First-principles data

TaMoS2Se2 [Pmc21], neutral Ta-on-Mo antisite, 24-atom cell, from the pure elements; r2SCAN+SOC (remark: doubtful: it includes the strain energy of another functional's geometry); defect formation energy -0.57 eV
(100) tetragonal Cs2PdH4 surface [P4_2/mnm, No. 136], slab thickness = 15.3 Å; DFT (LDA); ionization energy 4.38 eV
Cu2HfSe3 [C2/m], (110) surface, 3.7 Å film; DFT-HSE06; computed band gap 2.12 eV
PtNi2Si3 [R3m], Al substituting for Si (site 1 of 3), 1 in 12; r2SCAN+SOC; substitution energy -0.63 eV
triclinic Cu2CdGeS2Te2 [P1, No. 1]; DFT-r2SCAN; volume 23.9 Å³/atom
hexagonal BaMg2 [P6_3/mmc, No. 194], lanthanum-on-barium substitution (La_Ba), substitution level 1/12; mBEEF; density of states within about 0.4 eV of the Fermi level 0.777 states/eV per atom
rhombohedral Sc4Tl3InSe8 [R-3m, No. 166]; DFT (LDA) (remark: doubtful: it includes the strain energy of another functional's geometry); energy of mixing from ScInSe2 and ScTlSe2 in the R-3m structure 0.425 meV/atom
La2Ta2O5Se2 [I4/mmm], neutral La interstitial, 33-atom cell, from the pure elements; vdW-DF3-opt2 (remark: doubtful: it includes the strain energy of another functional's geometry); defect formation energy -1.53 eV
imiterite (Ag2HgS2) [P2_1/c, No. 14], (010) surface, slab thickness = 15.7 Å; DFT-HSE06; computed smallest direct gap 1.585 eV
(100) tetragonal TaNb4Si3 surface [I4/mcm, No. 140], slab thickness = 10.0 Å; HSEsol; density of states within about 0.2 eV of the Fermi level 0.561 states/eV per atom
Hf3Ta2C5 [C2/m]; MS1; density of states within about 0.4 eV of the Fermi level 0.250 states/eV per atom
L12 Pt3Sn; r2SCAN+rVV10; density of states within about 0.4 eV of the Fermi level 0.316 states/eV per atom
CdGeN2 [I-42d], Ga substituting for Cd, 1 in 10; DFT-r2SCAN; computed widest gap near the Fermi level 1.142 eV; computed gap between filled and empty levels 0.000 eV
orthorhombic Hf3CuC [Cmcm, No. 63]; DFT-PBEsol; energy of formation -0.52 eV/atom
Cr3Si-type Nb3Rh, manganese-on-niobium substitution (Mn_Nb), substitution level 1/24; DFT-r2SCAN; lattice constant a 5.134 Å; mean distance from the doped site to its 14 nearest neighbours 2.966 Å; change in volume per atom -0.832 %
CrGaSe3 [Cmc21]; rVV10; volume 23.1 Å³/atom; vs experiment: CrGaSe3 (Pnma): volume = 23.41 Å³/atom (diffraction)
(001) orthorhombic MnNiGe surface [Pnma, No. 62], slab thickness = 10.5 Å; DFT-r2SCAN; work function 4.43 eV
trigonal MgCuSi [P31m, No. 157], neutral magnesium vacancy (V_Mg), 27-atom simulation cell, with respect to the elemental phases; DFT-r2SCAN; defect formation energy 1.53 eV
PtAl, (110) surface slab, thickness ≈ 9 Å, Ga substituted for the outermost Al; optB88-vdW; work function 4.90 eV
orthorhombic RuAl6 [Cmcm, No. 63]; DFT-r2SCAN; lattice constant a 7.456 Å; lattice constant b 6.509 Å; lattice constant c 8.955 Å; vs experiment: a = 7.485, b = 6.557, c = 8.971 Å (295 K, powder X-ray diffraction, on the paper's own axes)
Au7Ag5 [C2/m], neutral Ag vacancy (next to 2 Ag and 10 Au), 36-atom cell, Au-rich; DFT-HSE06 (remark: doubtful: it includes the strain energy of another functional's geometry); defect formation energy 0.65 eV
(311) gamma′-Ni3Al surface [Pm-3m, No. 221], slab thickness = 6.4 Å; DFT-HSE06; net moment 0.41 μB/atom
tetragonal Cr2Fe5 [I4/mmm, No. 139]; MACE-MPA-0 (machine-learned potential); volume 11.8 Å³/atom
orthorhombic Rb2Ni3S4 [Fmmm, No. 69], neutral sulfur on the nickel site (S_Ni) (site 2 of 2), 36-atom supercell; PBEsol+DMFT; largest lasting moment of a d shell in the paramagnet 0.039 μB; largest instantaneous moment of a d shell 0.958 μB